{"formula": "Cu3As", "sg": "Pm-3m", "xc": "DFT (r2SCAN)", "remark": "without LO-TO splitting", "highest Γ-point phonon frequency [1/cm]": 337}
{"formula": "Na4AuHCl2", "sg": "P2/m", "xc": "DFT (PBEsol)", "orientationally averaged electronic relative permittivity εr,∞": 3.814, "long-wavelength refractive index n∞ averaged over polarisation directions": 1.953}
{"formula": "In2AlP3", "sg": "P6_3mc", "xc": "DFT (PBEsol)", "remark": "without LO-TO splitting", "highest Γ-point phonon frequency [1/cm]": 442}
{"formula": "Ag2CdSnS4", "sg": "Pm", "case": "uniaxial [100] strain of +3%", "xc": "DFT (r2SCAN)", "maximum first-shell S–neighbour separation r_max [angstrom]": 2.744, "⟨ε⊥⟩ [%]": -1.113}
{"formula": "c-boron phosphide", "case": "uniaxial [001] strain of -1.6%", "lab value": "BP (F-43m): smallest direct gap = 4.25 eV (film, photo- and electroreflectance)", "xc": "hybrid DFT (HSE06)", "calculated minimum direct band gap [eV]": 4.168, "strain energy Es [meV per atom]": 3.138, "σ (uniaxial, tension positive) [GPa]": -5.403}
{"formula": "ordered In0.25Ga0.625Al0.125As", "sg": "P3m1", "xc": "PET-MAD-S 1.6 (machine-learned potential)", "remark": "without LO-TO splitting", "highest Γ-point phonon frequency [1/cm]": 371}
{"formula": "ZrTaAs2", "sg": "P-6m2", "xc": "MS-PBEl", "ΔEf [eV/atom]": -0.70}
{"formula": "NiCu2Al", "sg": "P4/mmm", "xc": "vdW-DF3-opt1", "atomic volume [A^3/atom]": 11.6}